{"compound": "V₂TiHfO₈", "space_group": "P2, No. 3", "system": "+1.6% biaxial strain in the (001) plane, other dimensions held", "method": "PBE", "near-Fermi-level density of states (DOS, window half-width ≈ 0.4 eV) [states/eV per atom]": 0.377, "DOS spin polarization near EF [%]": 98.45, "largest single-site spin moment (m_max) [Bohr magnetons]": 1.059, "mean in-plane normal stress in the tension-positive convention [GPa]": 5.720}
{"compound": "B2 TaRu", "method": "PBE", "remark": "doubtful: the cell is unstable against strain in DFT", "elastic stiffness c11 [GPa]": 128.0, "elastic stiffness c12 [GPa]": 312.8, "elastic stiffness c44 [GPa]": 87.44}
{"compound": "Heusler InNi₂Mn", "method": "LDA", "near-Fermi-level density of states (DOS, window half-width ≈ 0.2 eV) [states/eV per atom]": 0.638, "mean Fermi speed [10⁵ m/s]": 4.886, "DOS spin polarization near EF [%]": -32.84, "largest single-site spin moment (m_max) [Bohr magnetons]": 3.663, "measured": "ordered moment 3.7 μB (for Mn, 15 K, XMCD)"}
{"compound": "LiNaTe₂", "space_group": "P6₃/mmc, No. 194", "system": "-0.75% biaxial strain in the (0001) plane", "method": "MACE-MPA-0 (machine-learned potential)", "volume [Å³/atom]": 28}
{"compound": "Ga₃InP₃As", "space_group": "Amm2, No. 38", "method": "GFN1-xTB (tight binding)", "volume [Å³/atom]": 23}
{"compound": "HTaO₃", "space_group": "R3̄, No. 148", "method": "RPBE", "CBM effective mass [m₀]": 0.73}
{"compound": "Ni₃GeSi₂", "space_group": "Pm, No. 6", "system": "-1% uniaxial strain along [001]", "method": "SevenNet-0 (machine-learned potential)", "strain energy per atom [meV per atom]": 0.121, "σ (uniaxial, tension positive) [GPa]": -0.311}
{"compound": "Al₂GaInP₄", "space_group": "P3m1, No. 156", "system": "+3% biaxial strain in the (0001) plane", "method": "GW (G₀W₀@PBE)", "theoretical electronic band gap [eV]": 1.5}
{"compound": "Al₂YLaO₆", "space_group": "P4/mmm, No. 123", "system": "at 7.5 GPa", "method": "PBE", "unit-cell parameter a [Å]": 3.726, "unit cell dimension c [Å]": 7.448, "density [g/cm³]": 6.066, "mean nearest-neighbour distance [Å]": 2.006, "smallest first-neighbour distance of lanthanum [Å]": 2.635, "maximum distance from La to its first-shell neighbors [Å]": 2.674}
{"compound": "In₆N₂As₃Sb", "space_group": "P3m1, No. 156", "method": "LDA", "density [g/cm³]": 6.211, "mean nearest-neighbour distance [Å]": 2.389, "unit-cell parameter a [Å]": 4.017, "unit cell dimension c [Å]": 20.34}
{"compound": "SiGe₃O₈", "space_group": "Cmmm, No. 65", "method": "PBE", "volume [Å³/atom]": 9}
{"compound": "GaSe", "system": "nanosheet", "method": "PBE", "electron affinity (EA) [eV]": 4.0}